[GGA-PBEsol] Ca2Al3As3 in P4mm, neutral Ca vacancy (next to 8 Al and 4 As), 32-atom cell, from the pure elements: E_form = 1.5 eV
[GGA-PBEsol] BaAl4 in I4/mmm, (100) slab, slab thickness = 6.8 Å: E_surf = 0.9 J/m2
[DFT-LDA] HfCoNiSi2 in I-4m2, (100) slab, slab thickness = 7.4 Å (remark: doubtful: it includes the strain energy of another functional's geometry): E_surf = 2.9 J/m2
[DFT-LDA] TiMoS2Se2 in P3m1, point defect Se_Mo×, 24 atoms per supercell: average DOS within approximately ±0.4 eV of the Fermi level = 0.454 states/eV per atom
[GGA-PBEsol] MgSnSb2 in R3m, B substituting for Sn, 1 in 7: substitutional energy = 2.0 eV
[PET-OMat-S (machine-learned potential)] yellow thallium(I) iodide, two-dimensional structure, 1L (remark: doubtful: it includes the strain energy of another functional's geometry): formation enthalpy = -0.8 eV/atom
[GGA-PBE] Sr2Co2O5 in P4/mmm, point defect V_O× (next to 2 Co), 36 atoms per supercell (remark: doubtful): net spin magnetization integrated over the cell = 20.82 μB
[GGA-PBE] Sr2HfTiO6 in I4/m: crystallographic density Dx = 6.329 g cm⁻³, avg. NN distance rNN = 2.123 Å, unit cell dimension a = 5.670 Å, lattice parameter c = 8.121 Å, mean separation ⟨d⟩ between titanium and its 6 closest neighbors = 1.982 Å, mean separation ⟨d⟩ between hafnium and its 6 closest neighbors = 2.078 Å
[r²SCAN] boron nitride in F-43m, (110) slab, slab thickness = 12.8 Å: conduction band minimum below the vacuum level = 3.8 eV [observed: BN (cubic, F-43m): electron affinity = -0.3 eV]
[DFT-LDA] Cd2ZnCl6 in P-3m1, point defect Ga_Cd, 25% Ga doping (remark: doubtful): net spin magnetization integrated over the cell = 0.472 μB, max. atomic spin moment ms = 0.153 μB
[DFT-LDA] Ga3NAs2 in Imm2, (100) slab, slab thickness = 7.6 Å: VBM depth below vacuum = 5.4 eV
[r²SCAN] Ta2WMoP4 in Amm2, neutral Ta vacancy (site 1 of 2), 24-atom cell, from the pure elements: E_form = 3.5 eV
[GGA-PBEsol] Mg3CdMn2O6 in Cm: net spin moment = 0.8 Bohr magnetons per atom
[GGA-PBEsol] B3 aluminum arsenide, point defect Cd_Al, 1 of 16 replaced: calculated width of the largest electronic gap close to EF = 1.285 eV, calculated highest occupied to lowest unoccupied eigenvalue gap = 0.000 eV [observed: undoped AlAs (F-43m): band gap = 2.16 eV (approximate)]
[WC] CoNiGeSi in Pmm2, (110) slab, slab thickness = 8.9 Å: calculated energy gap = 0.0 eV
[AM05] Co3NiSi8 in Cmmm, neutral Si vacancy (next to 2 Co and 2 Ni), 24-atom cell, from the pure elements (remark: doubtful: it includes the strain energy of another functional's geometry): E_form = 2.9 eV
[r²SCAN] bismuth oxyselenide in I4/mmm, (101) slab, slab thickness = 3.7 Å: calculated energy gap = 1.9 eV
[GGA-PBEsol] ordered Mg0.2Zn0.8O in I-4, (100) slab, slab thickness = 14.4 Å: VBM depth below vacuum = 6.0 eV
[GGA-PBEsol] ordered In0.2Al0.8Sb in Cm: volume per atom = 30 Å^3/atom
[SevenNet-l3i5 (machine-learned potential)] costibite cobalt antimony sulfide: volume per atom = 17 Å^3/atom [observed: volume = 17.15 Å³/atom (diffraction)]
[GGA-PBEsol] tetragonal rutile vanadium dioxide, (001) slab, slab thickness = 7.0 Å: net spin moment = 0.2 Bohr magnetons per atom
[GGA-PBEsol] YZnPO in R-3m, (11-20) slab, slab thickness = 9.6 Å: E_surf = 1.1 J/m2
[GGA-PBEsol] Ni6GaSi in P4/mmm, point defect Co_Ni (next to 4 Ga and 8 Ni), 1 of 24 replaced: substitutional energy = 0.4 eV
[r2SCAN+rVV10] GeSb2S2Te2 in R3m, two-dimensional structure, layer count 2 (remark: doubtful: the k-points may have missed a band edge, or a crossing of bands): conduction band minimum below the vacuum level = 3.7 eV
[GGA-PBEsol] VCoPd3Ni3 in P-4m2: calculated energy gap = 0.0 eV
[HSE03] Ga6Te3Se2S, sheet (remark: doubtful): VBM depth below vacuum = 5.9 eV
[r²SCAN] clinopyroxene magnesium metagermanate in C2/c (remark: doubtful: it includes the strain energy of another functional's geometry): formation enthalpy = -2.4 eV/atom [observed: MgGeO3 (phase not stated): formation enthalpy = -1208.3 kJ/mol (298 K)]
[GGA-PBEsol] indium(III) antimonide-I, point defect Hg_In, 25% Hg doping: unit cell dimension a = 6.487 Å, ⟨dNN⟩ (dopant site, 4-fold coordination) = 2.774 Å, relative change in volume per atom = -1.584 %
[DFT-LDA] Mg2ZnCl6 in C2/m: me* = 0.37 m_0
[SevenNet-l3i5 (machine-learned potential)] Hg2ZnCdTe4 in I-42m: polycrystalline shear modulus in the Voigt-Reuss-Hill approximation = 13.55 GPa, Hill-averaged Young's modulus = 36.10 GPa, highest Γ-point phonon frequency of the simulation cell = 162.4 cm⁻¹, alloy formation enthalpy from the P-4m2 parent compounds HgZnTe2 and HgCdTe2 = -0.534 meV per atom, Poisson's ratio (Hill) = 0.332, vL (polycrystal) = 2.882 km s⁻¹
[r²SCAN] SrCu2Sb2 in P4/nmm, (100) slab, slab thickness = 4.5 Å (remark: doubtful: it includes the strain energy of another functional's geometry): E_surf = 0.6 J/m2
[rVV10] W2Ta2S3Te3Se2 in P3m1: volume per atom = 23 Å^3/atom